{"formula": "CsCl-type nickel monosilicide", "experiment": "NiSi (Pnma): volume = 12.09 Å³/atom (diffraction)", "xc": "r²SCAN", "average volume per atom [Å³/atom]": 11}
{"formula": "calcium manganese arsenide Ca2Mn12As7", "sg": "P-6", "xc": "r²SCAN", "average volume per atom [Å³/atom]": 17}
{"formula": "BaAg2SnGe", "sg": "I4mm", "xc": "r²SCAN", "average volume per atom [Å³/atom]": 25}
{"formula": "K4U3O8(AsO4)2", "sg": "P21/c", "xc": "r²SCAN", "average volume per atom [Å³/atom]": 17}
{"formula": "copper magnesium bromide Cu2MgBr4", "sg": "I-42m", "xc": "r2SCAN+rVV10", "average volume per atom [Å³/atom]": 25}
{"formula": "YScZn2Sn2", "sg": "P63/mmc", "xc": "r²SCAN", "average volume per atom [Å³/atom]": 22}
{"formula": "lithium chromium oxide Li4CrO5", "sg": "C2/c", "xc": "r²SCAN", "average volume per atom [Å³/atom]": 9}
{"formula": "cesium rubidium indium phosphide CsRb2InP2", "sg": "Ibam", "xc": "r2SCAN+rVV10", "average volume per atom [Å³/atom]": 35}